Computed values

[HSE06@PBE] WMoS3Se (P3m1, #156), biaxially strained by -4.5% in the (0001) plane, cell otherwise fixed: theoretical E_gap = 1.23 eV
[PBEsol] MnP-type iron monophosphide (Pnma, #62): mass density = 6.574 g/cc, avg. NN distance rNN = 2.207 Å, unit cell dimension a = 5.104 Å, lattice constant b = 3.007 Å, lattice constant c = 5.716 Å, ⟨dNN⟩ (P site, 6-fold coordination) = 2.264 Å; vs expt.: density = 6.07 g/cm³ (orthorhombic), a = 5.197, b = 3.099, c = 5.794 Å (orthorhombic MnP-type, 300 K, Pnma setting, diffraction, on the paper's own axes)
[PBE] InGa4Al3N8 (Cm, #8): me* = 0.20 m_0
[LDA] YScInN3 (I4mm, #107) (remark: doubtful): me* = 0.29 m_0
[rev-vdW-DF2] PbSnS2 (P4mm, #99): heat of formation = -0.49 eV per atom
[PW91] TaNbV2O10 (Amm2, #38), (001) in-plane biaxial strain of +2%: theoretical direct gap Eg,dir = 1.700 eV
[SevenNet-l3i5+D3(BJ) (machine-learned potential)] 2H-tungsten diselenide, [1-100] axis strained uniaxially by +1%: strain-induced change in total energy = 0.759 meV/atom, axial stress under uniaxial loading (tensile positive) = 1.223 GPa
[PBE] HgZn2PAs (P4mm, #99) (remark: doubtful: it includes the strain energy of another functional's geometry): heat of formation = 0.11 eV per atom
[PBE+D3(BJ)] ReSSe (P-3m1, #164), biaxially strained by +2% in the (0001) plane, cell otherwise fixed (remark: doubtful): strain-induced change in total energy = 6.432 meV/atom
[PBE+D3(BJ)] W3ZrSe8 (Pmm2, #25): DOS within ~0.4 eV of EF = 0.318 states/eV per atom
[PET-OMat-S (machine-learned potential)] MoSiC2 (P3m1, #156), (0001) in-plane biaxial strain of +1.6%: volume per atom = 11.9 Å³ per atom
[MACE-MPA-0 (machine-learned potential)] ordered AlSe0.5S0.5, 2D slab (remark: without LO-TO splitting): highest Γ-point phonon frequency = 423 cm-1
[WC] MoSn (P2_13, #198): DOS within ~0.2 eV of EF = 0.959 states/eV per atom
[optB88-vdW] GeBi2Te4, sheet: theoretical E_gap = 0.33 eV
[PBE+D3(BJ)] P2Se3 (diphosphorus triselenide) (P2_1/c, #14): unit cell dimension a = 5.500 Å, lattice constant b = 13.28 Å, lattice constant c = 8.235 Å, mass density = 4.062 g/cc, avg. NN distance rNN = 2.303 Å, conventional-cell β = 125.7 degrees
[PBE] SbNbC2, 2D slab, uniaxially strained in-plane by +2.4%, normal to a shortest lattice vector: me* = 0.27 m_0